DFT results

TiScO₃ (Pm-3m, No. 221); SCAN (remark: doubtful: it includes the strain energy of another functional's geometry); formation energy from the elements: -3.02 eV atom⁻¹
PbGeTeO₆ (P-6c2, No. 188), lattice fixed to that of BaGeTeO₆; r2SCAN meta-GGA; calculated smallest direct gap: 3.384 eV
Ga₂AlAs₃ (F222, No. 22); PET-OMat-S (machine-learned potential); formation energy from the elements: -0.02 eV atom⁻¹
WPt2S4Se2 (P3m1); r²SCAN+rVV10; formation energy from the elements: -0.45 eV atom⁻¹
Ag₂BiAsSe₄ (Imma, No. 74); HSE06 hybrid DFT (remark: doubtful); calculated energy band gap: 0.30 eV
LuScCu₂O₂Se₂ (P4mm, No. 99); TASK; E_onset (α = 10 μm⁻¹): 2.679 eV; R at 589 nm: 23.31 %; refractive index at 589 nm: 2.867; optical extinction coefficient at a wavelength of 589 nm: 0.000; refractive index at 193 nm: 2.905; optical extinction coefficient at a wavelength of 193 nm: 1.534
perovskite KTaO₃, -1% (110) biaxial strain; DD-PBE0; calculated smallest direct gap: 4.269 eV; vs expt.: unstrained KTaO3 (Pm-3m): smallest direct gap = 4.35 eV (single crystal, spectroscopic ellipsometry)
layered perovskite Sr₂MoO₄, uniaxial ε_[001] = +2%, ε⊥ = 0; r2SCAN meta-GGA; DOS within ~0.2 eV of EF: 0.313 states/eV per atom; strain energy Es: 3.791 meV atom⁻¹; axial stress under uniaxial loading (tensile positive): 4.412 GPa
TaP (Cmcm), +1% biaxial strain in the (001) plane; r2SCAN meta-GGA; distance from P to its farthest first-shell neighbor: 2.887 Å; strain along the (001) plane normal: 0.250 %
Pd₂Cu₁₃ (P-1, No. 2), +1.5% (001) biaxial strain; HISS; calculated energy band gap: 0.00 eV
B₂PAs (Cm, No. 8); GLLB-SC; calculated energy band gap: 1.51 eV
TiCuAu (P6/mmm, No. 191); TM (remark: doubtful: it includes the strain energy of another functional's geometry); formation energy from the elements: -0.13 eV atom⁻¹
Li2HSbS4 (P1); HSE06 hybrid DFT; formation energy from the elements: -0.62 eV atom⁻¹
HfSTe (R-3m, No. 166); rev-vdW-DF2; mean atomic volume: 26.2 Å^3/atom
Nb₂MoIrO₈ (Imm2, No. 44); DFT (PBEsol); magnetic moment per atom: 0.08 μB/atom
Cu₂GeS₂Te (Imm2, No. 44); WC; formation energy from the elements: -0.20 eV atom⁻¹
Bi₄Ti₃O₁₂ (I4/mmm, No. 139), external pressure of 5 GPa; r2SCAN meta-GGA; median energy of optical excitations: 6.190 eV
HgCu8 (I4/mmm); HSE06 hybrid DFT; calculated energy band gap: 0.00 eV
In₂Ga₂Al₂SbN₅ (C2, No. 5); r2SCAN meta-GGA; average of the 4 shortest interatomic distances from the Sb site: 2.515 Å
W₃Co₄Ag (P3m1, No. 156); rMS-RPBEl (remark: doubtful: it includes the strain energy of another functional's geometry); formation energy from the elements: 0.36 eV atom⁻¹
OsRuRh₈ (P2/m, No. 10); OFR2; DOS within ~0.2 eV of EF: 1.176 states/eV per atom
PbHg3SSe3 (P3m1), -3% biaxial strain in the (0001) plane; vdW-DF3-opt2; strain energy Es: 11.19 meV atom⁻¹; average in-plane stress (σxx + σyy)/2 (tensile > 0): -1.952 GPa
beta-TaNO (P21/c), +1.5% shear strain between [001] and [010]; r2SCAN meta-GGA; strain energy Es: 0.860 meV atom⁻¹; shear stress component: 1.720 GPa
Ti₃SnN (Cmcm, No. 63); MACE-MPA-0 (machine-learned potential); lowest zone-center optical phonon frequency (negative if imaginary): 82.26 cm^-1
TeAsCl (P3m1, No. 156); MACE-MPA-0+D3(BJ) (machine-learned potential); formation energy from the elements: -0.37 eV atom⁻¹
SrPd₅Ge₂ (Immm, No. 71), +2.4% (001) biaxial strain; DFT (PBEsol); DOS within ~0.2 eV of EF: 0.421 states/eV per atom; strain energy Es: 11.03 meV atom⁻¹; average in-plane stress (σxx + σyy)/2 (tensile > 0): 4.246 GPa
Ga₂AlPAs₂ (Imm2, No. 44); r2SCAN meta-GGA; mean atomic volume: 22.0 Å^3/atom
Ga₃PAs₂ (P-3m1, No. 164); HSE06 hybrid DFT; DOS within ~0.2 eV of EF: 0.372 states/eV per atom
PbZnSeTe (P3m1, No. 156); PET-OMAD-S (machine-learned potential); formation energy from the elements: -0.31 eV atom⁻¹
CaIn₂ (P6₃/mmc, No. 194); DFT (PBEsol); mean atomic volume: 26.2 Å^3/atom
Hf₂Pt₃Cu₃ (Pmmm, No. 47), external pressure of 1.5 GPa; r2SCAN meta-GGA; mean atomic volume: 15.1 Å^3/atom
BaSeI (Immm, No. 71); HLE16 (remark: doubtful); electron effective mass m*: 1.48 m0